Calculated properties

DFT (PBEsol) gives tin incorporated on the aluminum sublattice (Sn_Al) (site 1 of 2) in Al₄Hf₃C₆ (R3̄m) (25% Sn doping) a N(E) within ~0.4 eV of E_F of 0.082 states/eV per atom.
DFT (PBEsol) gives a neutral nitrogen vacancy (V_N) (next to 6 Ti) in Zr₂Ti₂CN₃ (R3m) (supercell size: 32 atoms) a N(E) within ~0.4 eV of E_F of 0.332 states/eV per atom.
PBE+rVV10L gives indium incorporated on the germanium sublattice (In_Ge) (site 2 of 2) in Ge₂Si₃C₃Sn₂ (R3m) (25% In doping) a N(E) within ~0.4 eV of E_F of 0.132 states/eV per atom.
r2SCAN meta-GGA predicts that lead incorporated on the antimony sublattice (Pb_Sb) (4-fold site) in LaPd₂Sb₂ (P4/nmm) (25% Pb doping) has a N(E) within ~0.4 eV of E_F of 0.429 states/eV per atom.
r2SCAN meta-GGA gives TaFe (Pm3̄m) a N(E) within ~0.4 eV of E_F of 0.706 states/eV per atom, a degree of spin polarisation around E_F of 50.01 %, a Voigt–Reuss–Hill shear modulus of 82.85 GPa, a polycrystalline Young's modulus (Hill) of 219.0 GPa, a highest spin moment of any atom of 1.614 μ_B and a ΔE_mix vs. Im3̄m Ta and Im3̄m Fe of -41.16 meV/atom. Experiment gives Ta0.5Fe0.5 (alloy, R-3m) a Young's modulus of 271 GPa (nanoindentation).
DFT (PBE) gives Ge₆SiC₃ (Cm) a N(E) within ~0.4 eV of E_F of 0.075 states/eV per atom.
WC gives fluorine incorporated on the hydrogen sublattice (F_H) (6-fold site) in ordered Hf₀.₅Zr₀.₅H₂ (C2/m) (25% F doping) (remark: doubtful: the average over energy may be far from the value at the Fermi level itself, and can even change the other way) a N(E) within ~0.4 eV of E_F of 0.236 states/eV per atom.
SCAN gives Nb₂CN (Imma) a N(E) within ~0.4 eV of E_F of 0.349 states/eV per atom.
DFT (PBE) gives Pt₂CuAl (Pmmm) (biaxial ε_∥ = +1% on (100) ≡ {110}_tet) a N(E) within ~0.4 eV of E_F of 0.230 states/eV per atom.
DFT (PBE) gives iron incorporated on the iridium sublattice (Fe_Ir) in TiIrO₄ (Cmmm) (1 of 4 replaced) a N(E) within ~0.4 eV of E_F of 0.441 states/eV per atom, a degree of spin polarisation around E_F of -12.33 %, a net spin magnetic moment per cell of 1.345 μ_B and a highest spin moment of any atom of 1.438 μ_B.
DFT-LDA gives CoRuPt₂Ni₄Si₈ (Cm) a N(E) within ~0.4 eV of E_F of 0.346 states/eV per atom.
DFT (PBE) predicts that a neutral Ge-on-Mo antisite in WMoGeSi3 (P4mm) (24-atom cell) has a N(E) within ~0.4 eV of E_F of 0.301 states/eV per atom.
DFT-LDA predicts that a neutral nitrogen vacancy (V_N) in TiTaN₂ (P3̄m1) (supercell size: 36 atoms) has a N(E) within ~0.4 eV of E_F of 0.566 states/eV per atom.
DFT (PBE) predicts that a sheet of HfZrTaSe6 has a N(E) within ~0.4 eV of E_F of 0.322 states/eV per atom.
DFT (PBE) gives Ti₃CN₂ (P3̄m1) a N(E) within ~0.4 eV of E_F of 0.357 states/eV per atom.
r2SCAN+rVV10 predicts that Nb substituting for Ta in TaWS4 (P-3m1) (1 in 6) (remark: doubtful) has a N(E) within ~0.4 eV of E_F of 0.313 states/eV per atom.
SCAN predicts that a neutral Al vacancy (site 4 of 4) in Al4N3P (P3m1) (32-atom cell) has a N(E) within ~0.4 eV of E_F of 0.124 states/eV per atom.
WC predicts that a neutral Ga interstitial in In2Ga3Sb5 (Cm) (30-atom cell) has a N(E) within ~0.4 eV of E_F of 0.192 states/eV per atom.
DFT-LDA gives SbVO₄ (I4̄m2) a N(E) within ~0.4 eV of E_F of 0.414 states/eV per atom and a highest spin moment of any atom of 1.644 μ_B.
r2SCAN meta-GGA gives CuMnSb (I-4m2) a N(E) within ~0.4 eV of E_F of 0.182 states/eV per atom and a highest spin moment of any atom of 4.105 μ_B. In experiments on CuMnSb (F-43m), the ordered moment is 3.8 μB (single crystal, for Mn, single-crystal neutron diffraction at low temperature).
r2SCAN meta-GGA predicts that a neutral lutetium antisite on the copper site (Lu_Cu) in LuCu₄Al₈ (Immm) (supercell size: 26 atoms) has a N(E) within ~0.4 eV of E_F of 0.352 states/eV per atom.
DFT-LDA gives a neutral tin vacancy (V_Sn) in D019 Ti₃Sn (P6₃/mmc) (supercell size: 24 atoms) (remark: doubtful: the average over energy may be far from the value at the Fermi level itself, and can even change the other way) a N(E) within ~0.4 eV of E_F of 1.269 states/eV per atom.
PW91 gives a two-dimensional crystal of SnSeTe a N(E) within ~0.4 eV of E_F of 0.349 states/eV per atom.
r2SCAN meta-GGA predicts that a neutral C interstitial in ZrTiH2 (Pmmm) (32-atom cell) has a N(E) within ~0.4 eV of E_F of 0.477 states/eV per atom.
r2SCAN meta-GGA predicts that famatinite Cu₃SbS₄ has a N(E) within ~0.4 eV of E_F of 0.220 states/eV per atom.
DFT (PBE) gives a neutral H interstitial in Y2Ru3Ni (R-3m) (24-atom cell) a N(E) within ~0.4 eV of E_F of 0.845 states/eV per atom.
r2SCAN meta-GGA predicts that neutral lithium at an interstitial site (Liᵢ) in Hf₂S₂SeTe (P3m1) (supercell size: 24 atoms) has a N(E) within ~0.4 eV of E_F of 0.276 states/eV per atom.
DFT-LDA predicts that selenium incorporated on the sulfur sublattice (Se_S) (site 1 of 3) in NbSn₂S₆ (P3̄m1) (1 of 24 replaced) has a N(E) within ~0.4 eV of E_F of 0.262 states/eV per atom.
SCAN predicts that CrGe2S3 (Immm) has a N(E) within ~0.4 eV of E_F of 0.254 states/eV per atom, a degree of spin polarisation around E_F of 98.27 % and a highest spin moment of any atom of 3.762 μ_B.
r2SCAN meta-GGA gives GeC2Si5 (Amm2) a N(E) within ~0.4 eV of E_F of 0.145 states/eV per atom.
DFT (PBEsol) predicts that a neutral vacancy (V_Nb) in niobium (Nb) (supercell size: 32 atoms) (remark: doubtful) has a N(E) within ~0.4 eV of E_F of 1.230 states/eV per atom.
r2SCAN meta-GGA gives TaWTe₄ (Pmn2₁) a N(E) within ~0.4 eV of E_F of 0.345 states/eV per atom.